Computed values

formula & space group & system & method & remark & result & experiment \\
\hline
Pt$_2$Pd$_2$GeSi$_3$ & Pm & - & DFT (r2SCAN) & - & electronic density of states near the Fermi level (within about 0.2 eV) 0.244 states/eV per atom & - \\
CuCo & Fd$\bar{3}$m & - & PET-OMat-S (machine-learned potential) & - & Hill-averaged shear modulus G$_H$ 70.74 GPa; isotropic Young's modulus in the Voigt–Reuss–Hill (VRH) scheme 186.3 GPa; ω$_{max}$(Γ) of the simulation cell 278.9 cm⁻¹; energy relative to the ordered R$\bar{3}$m structure -3.256 meV/atom; Poisson's ratio (Voigt–Reuss–Hill average) 0.316; v$_L$ (polycrystal) 5.410 km/s & - \\
CsCl-type ruthenium monosilicide & - & at 4.5 GPa & MACE-MPA-0 (machine-learned potential) & - & enthalpy with the P213 phase taken as zero 1.40 meV/atom & - \\
Ru$_2$BiKO$_6$ & Imm2 & -4.5% uniaxial strain along [001], other dimensions held & DFT-PBEsol & - & total magnetic moment per atom 0.27 Bohr magnetons per atom & - \\
Li2ReMoO6 & R-3 & - & PBE+U & - & calculated band gap 0.00 eV & - \\
Sb$_2$PI & P3m1 & at 1.5 GPa & PBE+D3(BJ) & - & electronic density of states near the Fermi level (within about 0.4 eV) 0.416 states/eV per atom & - \\
tetragonal BiOCl & P4/nmm & at 6 GPa & PET-OMat-S+D3(BJ) (machine-learned potential) & - & average volume per atom 17.2 Å3/atom & BiOCl (P4/nmm) at ambient pressure: volume 18.59 Å³/atom (diffraction) \\
AlIn$_3$P$_4$ & Cm & - & DFT (r2SCAN) & - & smallest first-neighbour distance of aluminum 2.365 angstrom; maximum distance from Al to its first-shell neighbors 2.425 angstrom & - \\
ZnIr$_2$C$_2$ & I4/mmm & - & SevenNet-l3i5 (machine-learned potential) & doubtful: it relaxed to a cell whose proportions differ from the given one's by over 8% & average volume per atom 11.7 Å3/atom & - \\
wurtzite SiGe & - & - & DFT (r2SCAN) & - & average volume per atom 21.4 Å3/atom & - \\
anatase titanium dioxide & I4$_1$/amd & +2.4% biaxial strain in the (001) plane & DFT (r2SCAN) & - & hole effective mass (harmonic mean over directions) 1.443 mₑ & unstrained TiO2 (anatase, I41/amd): hole mass 0.8 m_e \\
TaLaBa$_2$O$_6$ & C2/m & -2% biaxial strain in the (001) plane & DFT-PBEsol & - & average volume per atom 15.7 Å3/atom & - \\
Mg$_2$LiNaF$_6$ & Amm2 & at 5 GPa & DFT (r2SCAN) & - & maximum distance from Na to its first-shell neighbors 2.533 angstrom; volume strain ε$_V$ -5.920 % & - \\
chromium disulfide & - & two-dimensional crystal & DFT-PBE & - & calculated band gap 0.94 eV & - \\
Ba2TiVS6 & P-3m1 & - & PET-OMAD-S (machine-learned potential) & - & average volume per atom 21.3 Å3/atom & - \\
AgNaI$_2$O$_6$ & Pc & - & DFT-PBEsol & - & E$_f$ -0.66 eV/atom & - \\